Compound & Symmetry & Theory & Bulk modulus [GPa] & lab value \\
\hline
tetragonal Ta & P4$_{2}$/mnm & r2SCAN meta-GGA & 205 & Ta (Im-3m): bulk modulus = 191.6 GPa (single crystal, resonant ultrasound spectroscopy) \\
Co$_{4}$MnTa & F-43m & r2SCAN meta-GGA & 199 & - \\